{"formula": "monoclinic Mg6SnZnO8", "sg": "C2/m", "case": "substitutional Al impurity at the Mg site (site 1 of 3), 8.33% Al", "xc": "GGA-PBE", "a [Å]": 10.88, "lattice constant b [Å]": 6.173, "unit cell dimension c [Å]": 5.450, "average of the 6 shortest interatomic distances from the doping site [Å]": 1.950, "lattice volume change on a per-atom basis [%]": 0.912}
{"formula": "(010) orthorhombic FeAs2 surface", "sg": "Pnnm", "case": "9.0 Å film", "xc": "GGA-PBE", "remark": "doubtful", "average nearest-neighbour interatomic distance [Å]": 2.321, "slab thickness between the outermost nuclei [Å]": 7.815, "minimum distance between any two atoms [Å]": 2.251}
{"formula": "cubic C", "sg": "Fd-3m", "xc": "SevenNet-0 (machine-learned potential)", "average volume per atom [Å^3/atom]": 5.7, "expt.": "volume 5.67 Å³/atom (303 K, diffraction)"}
{"formula": "ZrTa2C3", "sg": "P-3m1", "case": "(10-10) surface, 11.0 Å film", "xc": "PET-OMat-S (machine-learned potential)", "surface energy σ [J/m2]": 3.34}
{"formula": "hexagonal TaSe2", "sg": "P6_3/mmc", "case": "sheet, 3 layers", "xc": "r2SCAN+rVV10", "vacuum work function [eV]": 5.58, "expt.": "TaSe2 (P63/mmc): work function 5.5 eV (film, 4 layers, in-situ ultraviolet photoemission)"}
{"formula": "monoclinic GaAl2PAs2", "sg": "Cm", "xc": "r2SCAN meta-GGA", "a [Å]": 13.14, "lattice constant b [Å]": 3.965, "unit cell dimension c [Å]": 5.603, "density [g cm⁻³]": 3.828, "average nearest-neighbour interatomic distance [Å]": 2.400, "avg. distance from As to its 4 NNs [Å]": 2.451}
{"formula": "Na2TaNbO6", "sg": "R3", "xc": "GGA-PBE", "single-crystal elastic constant C44 [GPa]": 24.70, "highest zone-center phonon frequency of the computed cell [cm^-1]": 766.7, "Poisson's ratio (Voigt–Reuss–Hill average)": 0.290, "aggregate compressional wave velocity V_P [km s⁻¹]": 5.011, "v_t (polycrystal) [km s⁻¹]": 2.727, "θ_D from elastic constants [K]": 382.2}
{"formula": "(010) monoclinic ordered Ga0.75Al0.25P0.75As0.25 surface", "sg": "Cm", "case": "3.9 Å film", "xc": "GGA-PBEsol", "E_vac − E_CBM [eV]": 3.64}
{"formula": "trigonal Hf3CN2", "sg": "P-3m1", "xc": "rSCAN", "density of states within about 0.4 eV of the Fermi energy [states/eV per atom]": 0.234}
{"formula": "AlGaSb2", "sg": "Pmn21", "xc": "PBEsol+D3(BJ)", "remark": "doubtful: it includes the strain energy of another functional's geometry", "ΔH_f [eV per atom]": -0.02}
{"formula": "ScVGe4", "sg": "F222", "case": "(110) surface, 4.4 Å film", "xc": "DFT-LDA", "vacuum work function [eV]": 4.25}
{"formula": "(10-10) trigonal MnNiTe2 surface", "sg": "P-3m1", "case": "7.0 Å film", "xc": "WC", "vacuum work function [eV]": 4.61}